Calculated properties

According to r2SCAN, a SrZn$_2$P$_2$(10$\bar{1}$1) slab (No. 164) (top layer Zn, then P, from the bulk band edges) has an ionization potential (IP) of 3.70 eV. Experiment gives SrZn2P2 (P-3m1) an ionisation energy of 5 eV (powder, photoelectron yield spectroscopy).
According to r²SCAN with HSE06 band edges, an O monovacancy in Lu(SeO$_3$)F (No. 11) (crystallographic site 2e, x/a = 0.08, y/b = 0.25, z/c = 0.47) (remark: further charges may be stable) has a double donor level (2+/+) above E$_v$ of 1.27 eV, a double donor level (2+/+) below E$_c$ of 4.14 eV, a donor level (+/0) above E$_v$ of 2.08 eV and a donor level (+/0) below E$_c$ of 3.33 eV.
At the r2SCAN level, Al and Ni on each other's sites in Ni$_5$Al$_3$ (No. 65) (charge: 0) shows an antisite pair formation energy (nearby sites) of 0.71 eV.
According to r²SCAN+rVV10 with HSE06 band edges, a Li atom occupying a Zn lattice site in ordered Mg$_{0.5}$Zn$_{0.5}$Te (No. 122) (remark: further charges may be stable) has a no. of unpaired e⁻ (charge 0) of 1 and a no. of unpaired e⁻ (charge -1) of 0.00.
At the r²SCAN with HSE06 band edges level, a N atom occupying an O lattice site in BaY$_2$Si$_2$O$_7$F$_2$ (No. 2) (atomic position 2i: 0.32, 0.07, 0.35) shows a full width at half maximum of the emission band at 300 K for electron capture at charge 0 of 0.81 eV.
According to r2SCAN, Br migration by the interstitial mechanism in HfO2 (monoclinic, charge +1) (remark: this method missed its lab check) has an E$_{mig}$ (within the (1 0 0) plane) of 1.71 eV.
According to r²SCAN with HSE06 band edges, a native Pb interstitial in Pb$_2$B$_2$O$_5$ (No. 1) (under the most favorable growth conditions for the defect) (remark: further charges may be stable) has a ΔH$_f$ (E$_F$ = E$_{VBM}$ + E$_g$/2) of 1.35 eV.
According to r2SCAN, a Nb$_8$Ru(100) slab (No. 139) (top layer 3 Nb, then Nb$_2$Ru) has a vacuum work function of 3.69 eV.